Computed values

* Mg8Ir2In (C2/m): DFT-r2SCAN volume 20.9 Å³/atom
* rhombohedral Co₈MoZr₃ (R3m): DFT-r2SCAN volume 13.6 Å³/atom
* rhombohedral CuS₂ (copper disulphide) (R-3m): DFT-r2SCAN volume 17.2 Å³/atom [measured: CuS2 (P21): volume = 15.46 Å³/atom (293 K, diffraction)]
* triclinic AgBr₆HgK (P1): r²SCAN+rVV10 volume 31.0 Å³/atom
* orthorhombic Bi₂In₃S₇ (Cmc2₁): r²SCAN+rVV10 volume 24.5 Å³/atom
* monoclinic CsO₄PmSi (P2₁/m): DFT-r2SCAN volume 17.9 Å³/atom
* Sc3GaS2 (Immm): DFT-r2SCAN volume 18.8 Å³/atom
* RhTh2I2 (C2/m): r²SCAN+rVV10 volume 33.4 Å³/atom